Calculated properties

compound & space group & system & method & result & expt. \\
\hline
ordered WSe$_{0.25}$Te$_{1.75}$ & P3m1 & +2% biaxial strain in the (0001) plane, other dimensions held & rev-vdW-DF2 & average nearest-neighbor distance ⟨d$_{NN}$⟩ 2.721 angstrom; d$_{min}$(Te–first shell) 2.744 angstrom; longest Te–X distance (X = first-shell neighbor) 2.752 angstrom & - \\
TiSiO4 & Cmmm & +1.5% biaxial strain in the (010) plane & PBE & lowest Γ-point phonon frequency excluding acoustic modes (imaginary reported as negative) -139.7 cm-1 & - \\
Na2La2Zr3O10 & I4/mmm & - & r2SCAN+D3(BJ) & ΔH$_f$ -3.3 eV atom⁻¹ & - \\
InAlSb2 & P-4m2 & - & PBEsol & hole effective mass (harmonic mean over directions) 0.080 m₀ & - \\
ordered Ge$_{0.125}$Si$_{0.875}$ & R3 & -4.5% biaxial strain in the (0001) plane & Tersoff (force field) & volume 18 Å3/atom & - \\
Cs2S3 & Cmc21 & +5.4% shear strain between [010] and [001] & PBEsol & energy relative to the unstrained structure 1.991 meV per atom; shearing stress (τ) 0.359 GPa & - \\
MgNaP & P4/nmm & - & r2SCAN & shear modulus (VRH average) 24.96 GPa; VRH-averaged elastic modulus E 62.19 GPa; second-order elastic constant C$_{11}$ 93.47 GPa; second-order elastic constant C$_{12}$ 4.88 GPa; second-order elastic constant C$_{13}$ 23.42 GPa & - \\
AlAg & R-3m & started as R-3m & r2SCAN & volume 17 Å3/atom & volume = 17.18 Å³/atom (diffraction) \\
RbOH & P21/m & - & GW (G₀W₀@PBEsol) & computed electronic band gap 5.7 eV & - \\
VTa$_3$Se$_{10}$ & Cm & +2% biaxial strain in the (001) plane & PBE & density of states N(E) averaged over approximately E$_F$ ± 0.4 eV 0.486 states/eV per atom; energy relative to the unstrained structure 5.086 meV per atom; mean in-plane stress (negative in compression) 1.332 GPa & - \\
ZnMgPI & P3m1 & - & r2SCANh & computed lowest direct bandgap 1.866 eV & - \\
L12 hafnium trialuminide & Pm-3m & - & MACE-MPA-0 (machine-learned potential) & longitudinal wave speed c$_L$ in a polycrystal 5.702 km s⁻¹; transverse elastic wave velocity in the polycrystal 3.272 km s⁻¹; Debye temperature derived from elastic moduli 421.8 K & - \\